- hexagonal KNbTe2 (P63/mmc): HSE06 hybrid DFT calculated energy band gap 1.07 eV
- α-SnO (P4/nmm), temperature: 900, bands: hse06, carriers: electrons, doping: 19: r2SCAN's bands fitted to HSE06's (with spin-orbit coupling) HSE06+SOC band gap of the bands used 0.61 eV
- hexagonal TaWAs2(11-20) surface (P-6m2): r2SCAN meta-GGA surface energy σ 1.39 J/m²
- tetragonal ZnGa2GeN4 (I-42m): DD-RSH-CAM with spin-orbit coupling calculated energy band gap 3.43 eV [experiment: ZnGa2GeN4 (alloy, P63mc): band gap 3.02 eV]
- Pb7Bi4Te13 (P-1), temperature: 600, bands: hse06, carriers: electrons, doping: 19: strained cells' levels (r2SCAN, without spin-orbit coupling) electron deformation potential 1.7 eV
- orthorhombic BaGe2PN5 (P212121): r2SCAN+rVV10 heat of formation -0.67 eV/atom
- Ni2TiO4 (Fd-3m), temperature: 300: Boltzmann equation in r2SCAN+U average phonon linewidth-to-frequency ratio at 300 K from the Boltzmann transport equation with r2SCAN+U 1.26 %, κC/(κP + κC) at T = 300 K (r2SCAN+U phonon BTE) 2.32 %
- monoclinic Sr4PbO5 (C2/m): r2SCAN meta-GGA theoretical density 6.13 g cm⁻³, ΔE vs. competing phases 26 meV/atom, cohesion energy 5.01 eV/atom
- monoclinic Bi5Al2O12 (C2/m): r2SCAN meta-GGA average volume per atom 13.2 Å³/atom
- La2CuSi3 (P-6m2), spin-orbit: if heavy: r2SCAN meta-GGA logarithmic average phonon frequency ω_log in r2SCAN, including any spin-orbit correction 19.3 meV, London magnetic penetration depth of the defect-free crystal (r2SCAN plus any SOC correction) 62 nm, ξ0 (clean limit, r2SCAN + any SOC correction) 520 nm, r2SCAN pairing gap variation over the Fermi surface, with spin-orbit correction if any 72 %, product λ⟨ω²⟩ of EPC constant and mean square phonon frequency in r2SCAN, with any SOC correction 295 meV²
- rhombohedral GdYO3 (R-3): r2SCAN meta-GGA average volume per atom 14.9 Å³/atom
- monoclinic Cu2V2O7 (P21/c), gap: HSE06, wavelength: 193, period: 100, width: 29, height: 150: r2SCAN+U with the gap of HSE06, with independent particles refractive index n of the film at 193 nm 2.25, extinction coefficient k of the film at 193 nm 1.18
- rhombohedral YCr(BO3)2 (R-3): HSE06 with independent particles, at long wavelengths static-limit birefringence Δn(0) at the HSE06 independent-particle level 0.072, independent-particle refractive index n(λ → ∞) from the HSE06 band structure 1.82
- orthorhombic CaRhIn4 (Pmma): r2SCAN meta-GGA average volume per atom 23.0 Å³/atom
- tetragonal MoReSi2(001) surface (P4mm): r2SCAN meta-GGA surface energy σ 2.59 J/m²
- rhombohedral Rb8In27Sb19 (R3m): r2SCAN+rVV10 largest eigenvalue of κ_lat (r2SCAN, phonon BTE, T = 300 K) 0.68 W m-1 K-1
- rhombohedral Cu3Co3S8 (R-3m): r2SCAN meta-GGA minimum over directions of the r2SCAN phonon-limited resistivity ρ at 300 K 58.65 uOhm cm, ρ_max/ρ_min over crystal directions in r2SCAN 1.41, phonon-limited resistivity at 77 K from the Ziman formula (r2SCAN) 8.67 uOhm cm, temperature coefficient of the phonon-limited resistivity at 300 K 0.388 % per K, r2SCAN Drude scattering time τ at 300 K 11.3 fs, r2SCAN plasma frequency 2.44 eV
- orthorhombic TlNbSe3(001) surface (P212121): r2SCAN+rVV10 ionization potential 5.32 eV
- monoclinic MnPtO4 (P2/m), temperature: 300, mass of: Pt, mass: 55.0: Boltzmann equation in the hybrid HSE06, with Pt's mass set to 55 (remark: without scattering by spins) κph,b (300 K, HSE06 BTE, modified mass for one atomic species) 63.51 W m-1 K-1, c-axis lattice thermal conductivity κl at T = 300 K from Boltzmann transport with the HSE06 hybrid functional and a modified mass for one element 32.50 W m-1 K-1
- hexagonal Sc4ZrP5 (P63/mmc): linear response in PBEsol electron-phonon coupling constant λ 0.47
- Gd5Sc3O12 (I212121): r2SCAN meta-GGA lowest zone-centre optical mode frequency 90 1/cm
- 4H-GaN (P63mc), temperature: 300: Boltzmann equation in r2SCAN average κL at 300 K (BTE, r2SCAN) 176.84 W m-1 K-1, lattice thermal conductivity along the least conductive direction at 300 K (r2SCAN) 162.7 W m-1 K-1, κL,max/κL,min at 300 K (r2SCAN, BTE) 1.13, r2SCAN BTE mode-averaged phonon linewidth normalized by frequency at 300 K 0.16 %, proportion of κL due to wave-like phonon tunnelling at 300 K (Boltzmann equation, r2SCAN) 0.08 % [experiment: GaN (phase not stated): thermal conductivity 2.3 W/(cm K) (single crystal, freestanding bulk, low dislocation density)]
- KSc3Te4 (R-3m): r2SCAN meta-GGA heat of formation -1.42 eV/atom
- rhombohedral ordered Sn0.2Ge0.8Te (R3m), temperature: 600, bands: hse06, carriers: electrons, doping: 19: perturbation theory (r2SCAN) AMSET input high-frequency relative permittivity 38.9
- triclinic Zn2Ti3O8(001) surface (P-1): r2SCAN meta-GGA ionization potential 7.01 eV
- monoclinic NaCaSnBrCl4 (P21/c): r2SCAN+rVV10 net magnetization 0.00 μ_B/atom
- tetragonal ordered Hg0.5Zn0.5I2 (I41cd), temperature: 300: r2SCAN meta-GGA phonon thermal conductivity along the c axis at 300 K from r2SCAN Boltzmann transport calculations 0.18 W m-1 K-1
- orthorhombic Tl2SmCl5 (Pnma): r2SCAN+rVV10 theoretical density 5.57 g cm⁻³, ΔE vs. competing phases -37 meV/atom
- trigonal YGeI(0001) surface (P-3m1): r2SCAN meta-GGA workfunction 3.93 eV
- rhombohedral NiRhO3 (R-3): r2SCAN meta-GGA theoretical density 6.88 g cm⁻³, cohesion energy 4.68 eV/atom
- rhombohedral Mo8BS16Cl3 (R32): HSE06 hybrid DFT calculated energy band gap 1.68 eV
- hexagonal CsBrCl2 (P63/mmc), start: r²SCAN: GW (G0W0 from r2SCAN) calculated energy band gap 5.01 eV